DFT results

Task: estimate the DFT-PBE result for Cs2HgTe2 (Ibam).
Answer: mean atomic volume 53.4 A^3/atom

Task: estimate the DFT-PBE result for tetragonal Cs5AuTe2 (P4/nmm).
Answer: mean atomic volume 56.3 A^3/atom

Task: estimate the r²SCAN+rVV10 result for V2SeS (P-6m2).
Answer: mean atomic volume 16.9 A^3/atom

Q: What does DFT-PBE give for tetragonal YCuAl3 (I4mm)?
A: The mean atomic volume is 18.3 A^3/atom.

Task: estimate the r²SCAN+U result for cubic K2HgCrF6 (Fm-3m).
Answer: mean atomic volume 16.9 A^3/atom

Q: What does DFT-r2SCAN give for orthorhombic LiScZrO4 (Imma)?
A: The mean atomic volume is 12.6 A^3/atom.

Q: What does r²SCAN+rVV10 give for RbNb3O2N4 (Cmcm)?
A: The mean atomic volume is 15.4 A^3/atom.

Task: estimate the r²SCAN+rVV10 result for trigonal NaAg3Te2 (P321).
Answer: mean atomic volume 26.6 A^3/atom

Task: estimate the DFT-PBE result for cubic LiMnCoSi (F-43m).
Answer: mean atomic volume 11.2 A^3/atom

Q: What does DFT-r2SCAN give for V2SF2 (R3m)?
A: The mean atomic volume is 13.7 A^3/atom.

Task: estimate the r²SCAN+rVV10 result for CsCuCl3 (P-3).
Answer: mean atomic volume 40.9 A^3/atom
In experiments on CsCuCl3 (P6122), the volume is 26.94 Å³/atom (diffraction).

Q: What does DFT-HSE06 give for rhombohedral iron(III) hydroxide (R-3)?
A: The mean atomic volume is 7.8 A^3/atom.

Task: estimate the DFT-PBE result for orthorhombic LaCuO2 (Pnnm).
Answer: mean atomic volume 16.1 A^3/atom
Experiment gives LaCuO2 (R-3m) a volume of 18.10 Å³/atom (diffraction).

Task: estimate the r²SCAN+rVV10 result for monoclinic UTiO5 (P21).
Answer: mean atomic volume 13.3 A^3/atom

Task: estimate the DFT-r2SCAN result for cubic Tm3Mg5Pd8 (Pm-3m).
Answer: mean atomic volume 17.6 A^3/atom

Q: What does DFT-r2SCAN give for monoclinic Li5Pt2H12 (C2)?
A: The mean atomic volume is 9.3 A^3/atom.